Simulation summary

1. CNTaTi (P4/mmm), neutral Ta vacancy, 32-atom cell: DFT-r2SCAN density of states within about 0.4 eV of the Fermi level 0.334 states/eV per atom
2. cubic BaZrO3 (Pm-3m), neutral H interstitial, 35-atom cell: DFT-PBE theoretical widest gap near the Fermi level 3.194 eV, theoretical gap between filled and empty levels 0.000 eV [lab value: undoped BaZrO3 (Pm-3m): band gap = 5.02 eV (powder, diffuse reflectance)]
3. Cd₂SSe (P4/mmm), As atom occupying a S lattice site, 25% As: DFT (LDA) (remark: doubtful) density of states within about 0.4 eV of the Fermi level 0.317 states/eV per atom
4. Al₆CoCu₂Ni (P3m1): DFT (LDA) density of states within about 0.2 eV of the Fermi level 0.225 states/eV per atom